Task: estimate the PBE+D3 result for a free-standing 2D crystal of beta-indium monoselenide (2 layers).
Answer: E_vac − E_CBM 4.5 eV
In the lab, InSe (layered, R3m) shows an electron affinity of 4.45 eV (few layers).